Computed values

Within HSE06, RbKSe5 (Cm) is found to have a theoretical widest gap near the Fermi level of 1.545 eV and a theoretical gap between filled and empty levels of 1.545 eV.
Within HSE06, the neutral Cu vacancy (site 1 of 2) in RbCuCl₃ (C2/c, no. 15) (40 atoms per supercell) is found to have a theoretical widest gap near the Fermi level of 0.942 eV, a theoretical gap between filled and empty levels of 0.942 eV, a net spin moment of the cell of 5 μB and a largest spin moment on one atom of 0.656 μB.
Cl substituting for S in W2STe3 (Pmn21) (1 in 4) was studied in HSE06, where its theoretical widest gap near the Fermi level equals 0.452 eV and its theoretical gap between filled and empty levels equals 0.000 eV.
Within HSE06, an I dopant on a Se site in Cd₆SSe₂Te₃ (C222, no. 21) (on 1 of 4 sublattice sites) is found to have a theoretical widest gap near the Fermi level of 1.303 eV and a theoretical gap between filled and empty levels of 0.000 eV.
Within HISS, a Bi dopant on a Sb site (site 4 of 4) in Ga₃Al₅As₄Sb₄ (R3m, no. 160) (on 1 of 12 sublattice sites) is found to have a theoretical widest gap near the Fermi level of 0.810 eV and a theoretical gap between filled and empty levels of 0.810 eV.
Be substituting for Bi in Bi2Si3O9 (P63/m) (1 in 4) was studied in AK13, where its theoretical widest gap near the Fermi level equals 5.526 eV.
Within vdW-DF3-opt1, 1T-HfS₂ (P3̄m1, no. 164) is found to have a theoretical widest gap near the Fermi level of 0.901 eV and a theoretical gap between filled and empty levels of 0.901 eV. Measurements on it find a band gap of 1.96 eV (1T octahedral layered).
Within DSH, a Cu dopant on a Cd site in ordered Mg₀.₅Cd₀.₅I₂ (R3̄m, no. 166) (on 1 of 4 sublattice sites) (remark: doubtful) is found to have a theoretical widest gap near the Fermi level of 3.982 eV.
Within LMBJ, CdB₂GeO₆ (R3̄, no. 148) is found to have a theoretical widest gap near the Fermi level of 5.867 eV and a theoretical gap between filled and empty levels of 5.867 eV.
Within ωB97X, an In dopant on a Mg site in pyrite-type MgO₂ (25% In substitution) is found to have a theoretical widest gap near the Fermi level of 8.754 eV, a theoretical gap between filled and empty levels of 8.754 eV, a net spin moment of the cell of 1 μB and a largest spin moment on one atom of 0.447 μB. As measured, MgO2 (Pa-3) has an optical gap of 4.41 eV (nanostructure, UV-Vis absorption).
Within OFR2, GeSi₅ (R3, no. 146) is found to have a theoretical widest gap near the Fermi level of 0.518 eV and a theoretical gap between filled and empty levels of 0.518 eV.
Within HSE06, Sb substituting for Pb in Pb3Zn3V2TeO14 (P321) (1 in 6) is found to have a theoretical widest gap near the Fermi level of 2.206 eV, a theoretical gap between filled and empty levels of 1.445 eV, a net spin moment of the cell of 1 μB and a largest spin moment on one atom of 0.153 μB. Measurements on undoped Pb3Zn3V2TeO14 (trigonal, P321) find a band gap of 3.68 eV.